First-principles data

With DFT-HSE06, we obtain for Sc3Hf2N4 [No. 166] (-0.5% axial strain in the [0001] direction) a mean atomic volume of 12.8 A^3/atom.

With DFT-PBEsol, we obtain for NbNO5 [No. 129] a mean atomic volume of 10.6 A^3/atom.

With DFT-PBEsol, we obtain for Ca2LuNi7P3 [No. 119] a mean atomic volume of 14.2 A^3/atom.

With DFT (LDA), we obtain for silver aluminum sulfide (AgAlS2) [No. 160] a mean atomic volume of 17.5 A^3/atom. Experiment gives AgAlS2 (P3m1) a volume of 18.14 Å³/atom (diffraction).